Formula	Symmetry	System	measured	Theory	Remark	Result
LiCu₃Si	Cmcm, no. 63	-	-	r²SCAN	-	magnetic moment 0.0 μB/atom
TiSn₉O₂₀	C2/m, no. 12	-	-	HSE06, with r²SCAN's spin-orbit correction	-	theoretical band gap in the cell 3.28 eV
Ca₂Mn₃O₈	C2/m, no. 12	-	bulk modulus = 130 GPa (monoclinic layered, 120 K, high-pressure neutron powder diffraction)	r²SCAN+U	-	bulk modulus 144 GPa
FeGe	C2/m	-	-	r²SCAN	-	density 7.51 g/cm³; energy above competing phases 76 meV/atom; cohesive energy 4.24 eV/atom; states at Fermi level 0.45 per eV per atom
YTh2Si2	P4/mbm	-	-	r²SCAN	-	volume 25 Å³/atom
SrGa₄O₇	C2/c, no. 15	-	-	r²SCAN	-	bulk modulus 102 GPa
SrMg₂(PO₄)₂	P3̄, no. 147	-	-	r²SCAN	-	density 2.91 g/cm³; energy above competing phases 24 meV/atom; cohesive energy 5.60 eV/atom
CaLa₂O	R3̄m, no. 166	NM calculation	-	r²SCAN	-	formation energy -1.4 eV/atom
NiCrO₄	Cmcm, no. 63	-	-	r²SCAN	-	formation energy -1.7 eV/atom
anti-Ruddlesden–Popper Ca₄Bi₂O	-	-	-	r²SCAN+rVV10	-	magnetic moment 0.0 μB/atom
YV₆Sn₆	P6/mmm, no. 191	-	-	r²SCAN	-	magnetic moment 0.0 μB/atom
Ti₂NbB₄	Imm2, no. 44	-	-	r²SCAN	-	bulk modulus 251 GPa
ZnSe₂	P4̄2₁m, no. 113	-	-	r²SCAN+rVV10	-	theoretical band gap 1.3 eV
BaYFe2O5	Pmma	-	BaYFe2O5 (phase not stated): Néel temperature = 430 K (approximate)	HSE06 fit to orders, Monte Carlo	classical, and 553 K with the quantum factor	Néel temperature by the fit to orders in HSE06 384 K
Ag₂CdGeS₄	Pmn2₁, no. 31	-	-	a fit to the RPA's screening (on r²SCAN's bands)	-	inverse range of the screening 1.26 Å⁻¹
Mg₂Si₅N₈	Pmn2₁, no. 31	-	-	r²SCAN	-	theoretical band gap 4.1 eV
MgNiSnO₄	P4₁22, no. 91	-	-	r²SCAN	-	magnetic moment 0.0 μB/atom
Cr5BeB4	P4/m	-	-	r²SCAN	-	shear modulus 233.5 GPa; Young's modulus 555 GPa
NiCrTiS₄	Imma, no. 74	-	-	r²SCANh	-	formation energy -1.2 eV/atom
Sr₂H₂ICl	P4mm, no. 99	-	-	HSE	-	theoretical band gap 4.7 eV
Y₂BiO₂	I4/mmm, no. 139	-	-	r²SCAN	-	shear modulus 36 GPa; Young's modulus 93 GPa
BiAl(BO₃)₂	R3̄, no. 148	-	-	r²SCAN	-	magnetic moment 0.0 μB/atom
HgNO₃	P2₁, no. 4	-	volume = 15.12 Å³/atom (diffraction)	r²SCAN+rVV10	-	volume 15 Å³/atom
AgPF6	Fm-3m	(100) surface	-	r²SCAN+rVV10	perhaps lowered by a distortion	surface energy 0.1 J/m2